DFT-PBEsol predicts that an atomically thin sheet of BiAsSeTe$_{2}$ (remark: doubtful) has an electron affinity of 4.8 eV. r2SCAN+D3(BJ) predicts that a neutral Se-on-Te antisite (next to 3 Mo) in TiMoSe2Te2 (P3m1) (24-atom cell) has a density of states within about 0.4 eV of the Fermi level of 0.296 states/eV per atom. AM05 predicts that a Ta-for-Hf substitution (Ta$_\text{Hf}$) in ordered Hf$_{0.5}$Ti$_{0.5}$O$_{2}$ (Pmc2$_{1}$, No. 26) (on 1 of 4 sublattice sites) (remark: doubtful: the moment doesn't fit the electron count, so bands are partly filled on this k-mesh) has a net spin moment of the cell of 0.778 μB and a largest spin moment on one atom of 0.139 μB. SCAN gives a neutral As vacancy in LiFeAs (P4/nmm) (24-atom cell, from the pure elements) (remark: doubtful: it includes the strain energy of another functional's geometry) a defect formation energy of 1.6 eV. HSE06@PBE predicts that a sheet of H2ZnO2 (P-3m1) (3 layers) has an electron affinity of 1.1 eV. PBE+D3(BJ) predicts that an atomically thin sheet of ordered WS$_{1.5}$Se$_{0.5}$ (Cm, No. 8) (2 layers thick) has a cleavage energy of 0.6 J/m2. DFT (r2SCAN) gives the (10$\bar{1}$0) PtSeTe surface (P$\bar{3}$m1, No. 164) (film thickness 17.0 Å) (remark: doubtful: it includes the strain energy of another functional's geometry) a surface energy of 0.7 J/m2. MACE-MPA-0+D3(BJ) (machine-learned potential) predicts that neutral antisite In on the Te sublattice (In$_\text{Te}$) (next to 3 Ga) in ordered In$_{0.5}$Ga$_{0.5}$Te (P$\bar{6}$m2, No. 187) (32-atom supercell, referenced to the pure elements) has a defect formation energy of 1.5 eV. HSE06@PBE predicts that an atomically thin sheet of ordered In$_{0.5}$Ga$_{0.5}$Se (Pm, No. 6) (2 layers thick) has an ionization energy of 5.9 eV. PBEsol+D3(BJ) predicts that cristobalite-type GeO$_{2}$ (P4$_{1}$2$_{1}$2, No. 92) (remark: doubtful: it includes the strain energy of another functional's geometry) has an energy of formation of -1.6 eV/atom. Experimentally, GeO2 (P3221) has a formation enthalpy of -554.6 kJ/mol, or -1.916 eV/atom (powder, 298 K, fluorine combustion calorimetry). DFT-PBE gives a Ga-for-Si substitution (Ga$_\text{Si}$) (8-fold site) in YbScSi$_{2}$ (Amm2, No. 38) (ε$_{biaxial}$ = +0.75%, strain plane (100) in the ordered-cell basis, Ga doping level 25%) a lattice constant a of 3.808 Å, a lattice constant b of 4.245 Å, a lattice constant c of 10.46 Å, a mean distance from the doped site to its 2 nearest neighbours of 2.497 Å and a change in volume per atom of 1.971 %. DFT-PBEsol predicts that neutral antisite Te on the Mg sublattice (Te$_\text{Mg}$) in Mg$_{3}$TeO$_{6}$ (R$\bar{3}$, No. 148) (40-atom supercell) has a mean outward shift of the defect site's first shell of neighbours of 0.215 Å and a largest shift of a host atom of 0.437 Å. PET-MAD-S 1.6 (machine-learned potential) gives ordered Cd$_{0.5}$Hg$_{0.5}$S (Pmn2$_{1}$, No. 31) a volume of 26 Å³/atom. DFT-PBEsol gives the (001) Nb$_{5}$Sb$_{4}$ surface (I4/m, No. 87) (film thickness 3.6 Å) a density of states within about 0.2 eV of the Fermi level of 0.903 states/eV per atom. DFT-PBE predicts that Al$_{5}$PAs$_{3}$Sb (Imm2, No. 44) has a lattice constant a of 4.093 Å, a lattice constant b of 4.094 Å, a lattice constant c of 28.89 Å, a density of 3.516 g/cm³, a mean distance to the nearest neighbour of 2.486 Å and a shortest distance between two atoms of 2.430 Å. SevenNet-0 (machine-learned potential) predicts that neutral antisite As on the Ti sublattice (As$_\text{Ti}$) in BaTi$_{2}$As$_{2}$O (P4/mmm, No. 123) (24-atom supercell, referenced to the pure elements) has a defect formation energy of 3.2 eV. DFT (r2SCAN) gives a C-for-N substitution (C$_\text{N}$) (1-fold site) in GaAlNAs (P3m1, No. 156) (doped with 25% carbon) a density of states within about 0.4 eV of the Fermi level of 0.147 states/eV per atom. r2SCAN+rVV10 predicts that a sheet of ZrMo2O8 (P-3m1) (1 layer) has a calculated smallest direct gap of 3.808 eV. revPBE+D3(BJ) predicts that ordered Mg$_{0.5}$Cd$_{0.5}$O (P4/mmm, No. 123) has a shear modulus (Hill average) of 73.49 GPa, a Young's modulus (Hill average) of 187.7 GPa, a Poisson's ratio (Hill average) of 0.277, a longitudinal speed of sound in a polycrystal of 6.339 km/s, a transverse speed of sound in a polycrystal of 3.519 km/s and an elastic Debye temperature of 512.5 K. DFT-PBE predicts that the (11$\bar{2}$0) InAl$_{2}$BSb$_{4}$ surface (R3m, No. 160) (film thickness 6.3 Å) has a work function of 4.4 eV. DFT (LDA) gives the (110) Al surface (film thickness 5.7 Å) (remark: doubtful) a density of states within about 0.2 eV of the Fermi level of 0.440 states/eV per atom. PBE+D3(BJ) gives an atomically thin sheet of MgIn$_{2}$Se$_{4}$ (R$\bar{3}$m, No. 166) (1 monolayer) an electron affinity of 4.5 eV. DFT-PBEsol gives hcp Ru (P63/mmc) a volume of 13 Å³/atom. Experimentally, it has a volume of 13.55 Å³/atom (diffraction). DFT (LDA) gives a (001) thin film of ZrSiO$_{4}$ (around 8 Å in thickness) a calculated band gap of 4.0 eV. DFT-PBEsol predicts that the (100) surface of CoAg2Cu (Ama2) (8.6 Å film) has a work function of 4.7 eV. vdW-DF-cx gives a neutral native P interstitial (P$_\text{i}$) in GaP (supercell size: 32 atoms, chemical potential limit: Ga-rich) (remark: doubtful: it includes the strain energy of another functional's geometry) a defect formation energy of 5.1 eV. hybrid DFT (HSE06) predicts that the (0001) Ni$_{2}$O$_{3}$ surface (R$\bar{3}$c, No. 167) (film thickness 8.8 Å) has a largest spin moment on one atom of 1.615 μB. DFT (LDA) predicts that the (11-20) surface of AuCuSn2 (P-3m1) (8.6 Å film) (remark: doubtful: it includes the strain energy of another functional's geometry) has a surface energy of 1.1 J/m2. DFT (r2SCAN) predicts that ZrTa$_{2}$C$_{3}$ (Pmmm, No. 47) has a density of states within about 0.4 eV of the Fermi level of 0.277 states/eV per atom. DFT-PBEsol predicts that Pt2Al9 (P21/c) has a density of states within about 0.4 eV of the Fermi level of 0.272 states/eV per atom. SevenNet-l3i5 (machine-learned potential) predicts that LiNO2 (Imm2) has a volume of 11 Å³/atom. DFT-PBE predicts that hexagonal Mg2Ni (P6222) has a density of states within about 0.4 eV of the Fermi level of 0.517 states/eV per atom.